| Formula | Space group | Case | experiment | Functional | Remark | Result |
|---|---|---|---|---|---|---|
| low quartz (silica) | - | P = 1.5 GPa | SiO2 (P3221) at ambient pressure: highest zone-centre phonon = 1157 cm⁻¹ (1.5 K, infrared reflectivity fit) | DFT-PBE | without LO-TO splitting | highest-frequency Γ mode without LO–TO splitting 1123 cm-1 |
| Ag1 Au7 Ni5 Sn3 | Amm2 | - | - | DFT-PBEsol | - | a-axis lattice constant 9.030 angstrom; b lattice parameter 5.621 angstrom; c-axis length 9.958 angstrom; crystallographic density D_x 14.04 g/cc; avg. NN distance r_NN 2.651 angstrom |
| silicon dicarbide | P3̄m1 | (0001) in-plane biaxial strain of -0.5% | - | PET-OMAD-S (machine-learned potential) | without LO-TO splitting | highest-frequency Γ mode without LO–TO splitting 1150 cm-1 |
| Co1 Na2 O4 Sn1 | C2/m | (001) in-plane biaxial strain of -2% | - | DFT-PBE | - | largest atomic spin magnetic moment 2.475 μ_B; energy relative to the unstrained structure 6.163 meV per atom; average in-plane stress (σ_xx + σ_yy)/2 (tensile > 0) -4.343 GPa |
| Li4 Mg1 | C2/m | (001) in-plane biaxial strain of -1.5% | - | rev-vdW-DF2 | - | volume per atom 20 Å³/atom |
| zirconium diphosphide | Pnma | - | volume = 16.69 Å³/atom (diffraction) | DFT-r2SCAN | - | volume per atom 17 Å³/atom |
| C1 Si7 | Cm | - | - | GFN1-xTB (tight binding) | - | volume per atom 19 Å³/atom |
| Nb | Im-3m | at 6 GPa | Nb (Im-3m) at ambient pressure: volume = 18.07 Å³/atom (diffraction) | MACE-MPA-0 (machine-learned potential) | - | volume per atom 18 Å³/atom |
| rhombohedral perovskite potassium niobate | - | - | KNbO3 (Amm2): bulk modulus = 142 GPa (high-pressure X-ray diffraction) | MACE-MPA-0 (machine-learned potential) | - | bulk modulus B 95 GPa |
| O4 V1 W1 | P4̄2₁m | - | - | MACE-MPA-0 (machine-learned potential) | doubtful: it relaxed to a cell whose proportions differ from the given one's by over 8% | second-order elastic constant C44 75.05 GPa; Poisson's ratio (Hill) 0.321; polycrystalline longitudinal sound velocity 6.279 km s⁻¹; speed of sound (shear waves, polycrystal) 3.224 km s⁻¹; θ_D^el 475.8 K |
| bismuth antimonide | R3m | - | - | DFT-PBEsol | doubtful: it includes the strain energy of another functional's geometry | relative energy E_rel (reference: P21/m structure) -17.86 meV per atom |
| Sc5AlN6 | P-6m2 | - | - | DFT-PBEsol | without LO-TO splitting | highest-frequency Γ mode without LO–TO splitting 768 cm-1 |